Computed values

Formula	Space group	experiment	Functional	V/N [A^3/atom]
YBr4O(ClO2)	P-1	-	r2SCAN+rVV10	23
NiZrVN2	I4mm	-	r2SCAN	11
1T-TiTe2	P-3m1	volume = 26.76 Å³/atom (diffraction)	r2SCAN+rVV10	27
Te2SeO7	Pmn21	-	r2SCAN+rVV10	15
ZrPH	P-6m2	-	PBE	13
Ba2LaAlO5	Fmmm	-	r2SCAN	16
Sr3Hg6Cd5Te2	R-3m	-	r2SCAN+rVV10	27
MgGaCl3	R3m	-	r2SCAN	25
CaGaAl	P-6m2	-	r2SCAN	23
AuCl	I41/amd	-	vdW-DF-cx	24
LaPtGe	I41md	-	r2SCAN	23
Ga3Si5P2	R3m	-	r2SCAN	21